Computed values

CdO6Sn2Sr in R3 by WC => me* 0.23 mₑ
Na2Li2BaP2 in R-3m by DFT-PBEsol => me* 0.38 mₑ
L12 HfPt3 in Pm-3m by MS-PBEl => atomic volume 15.7 Å^3/atom; vs measured: HfPt3 (P63/mmc): volume 15.83 Å³/atom (diffraction)
IrPtSi in F-43m by DFT (LDA) (remark: without LO-TO splitting) => top zone-centre optical mode 375 cm-1
Cs3F6Rh in R-3 by DFT-r2SCAN => atomic volume 21.3 Å^3/atom
HIOSr in P63mc by WC => calculated band gap 3.20 eV
Hf2Rh in I4/mcm by DFT-PBEsol => DOS near EF (about ±0.2 eV) 1.332 states/eV per atom, elastic modulus C11 180.8 GPa, elastic modulus C12 195.0 GPa, elastic modulus C13 92.01 GPa, elastic modulus C33 164.3 GPa, elastic modulus C44 -2.22 GPa
NbIrSn in F-43m, +0.8% biaxial strain in the (001) plane by DFT-PBEsol => E_strain 1.877 meV atom⁻¹, mean biaxial stress (tension positive) 2.210 GPa
Cd2Cs2SnTe4 in C2/m by DFT (LDA) => calculated band gap 0.83 eV
L10 CrPt in P4/mmm by DFT-PBEsol => atomic volume 13.4 Å^3/atom
Br6CaCsLa in P312 by PET-MAD-S 1.6 (machine-learned potential) => formation energy per atom -2.36 eV atom⁻¹
S5SeW2Zr in Cm, +1.5% biaxial strain parallel to (001) by rVV10 => E_strain 3.174 meV atom⁻¹, mean biaxial stress (tension positive) 1.582 GPa
HfLu2MgO6 in R3 by DD-RSH-CAM => calculated minimum direct band gap 7.864 eV
S3SeZn4 in P-4m2, under 4 GPa by CHGNet 0.3.0 (machine-learned potential) => atomic volume 20.0 Å^3/atom
coloradoite (HgTe), +2.4% biaxial strain parallel to (001) by PET-MAD-S 1.6+D3(BJ) (machine-learned potential) => softest optical mode frequency at q = 0 (negative if unstable) 99.91 cm-1, lattice thermal conductivity (κxx + κyy + κzz)/3 at room temperature 1.829 W m⁻¹ K⁻¹, κ_lat ⊥ c at room temperature 1.906 W m⁻¹ K⁻¹, κph ∥ c at room temperature 1.677 W m⁻¹ K⁻¹, average lattice thermal conductivity of the isotopically pure crystal at room temperature 1.837 W m⁻¹ K⁻¹; vs measured: HgTe (F-43m): thermal conductivity 2 W/(m K) (298 K, undoped); unstrained HgTe (sphalerite, F-43m): thermal conductivity 2 W/(m K) (300 K)
MgO6SiY2 in I4/m by DFT (LDA) (remark: doubtful: it includes the strain energy of another functional's geometry) => formation energy per atom -3.59 eV atom⁻¹